{"compound": "NaSeO2F", "space_group": "P21/m, No. 11", "method": "GGA-PBEsol", "cell volume per atom [Å³ per atom]": 15.1}
{"compound": "In4GeSb2Te", "space_group": "I-42m, No. 121", "method": "GGA-PBEsol", "cell volume per atom [Å³ per atom]": 33.5}
{"compound": "Cu2ZnSnS4", "space_group": "Ama2, No. 40", "method": "GGA-PBEsol", "cell volume per atom [Å³ per atom]": 19.5, "measured": "Cu2ZnSnS4 (I-4): volume = 20.02 Å³/atom (293 K, diffraction)"}
{"compound": "PtZnC4N4", "space_group": "P42/mcm, No. 132", "system": "at 3 GPa", "method": "GGA-PBEsol", "cell volume per atom [Å³ per atom]": 17.2}
{"compound": "CoCu", "space_group": "P-3m1", "method": "EAM (force field)", "cell volume per atom [Å³ per atom]": 11.5}
{"compound": "Ag5SbS4", "space_group": "C2/m", "system": "-2% uniaxial strain along [100]", "method": "r²SCAN", "cell volume per atom [Å³ per atom]": 20.1, "measured": "unstrained Ag5SbS4 (Cmc21): volume = 21.06 Å³/atom (diffraction)"}
{"compound": "Cd2ZnS2Se", "space_group": "P3m1, No. 156", "system": "at 4.5 GPa", "method": "Stillinger-Weber (force field)", "cell volume per atom [Å³ per atom]": 22.5}
{"compound": "ZrSe2O6", "space_group": "P-3m1", "method": "r2SCAN+D3(BJ)", "cell volume per atom [Å³ per atom]": 15.7}
{"compound": "CuCPS", "space_group": "R3m, No. 160", "method": "mBEEF", "cell volume per atom [Å³ per atom]": 20.2}
{"compound": "Fe2Pt2PdNi2", "space_group": "C2/m", "method": "PET-OMat-S (machine-learned potential)", "cell volume per atom [Å³ per atom]": 12.8}
{"compound": "CaV7O12", "space_group": "Im-3, No. 204", "method": "GGA-PBEsol", "cell volume per atom [Å³ per atom]": 10.0}
{"compound": "Fe5Sn", "space_group": "C2/m", "system": "spins ferromagnetic", "method": "GGA-PBEsol", "cell volume per atom [Å³ per atom]": 12.4}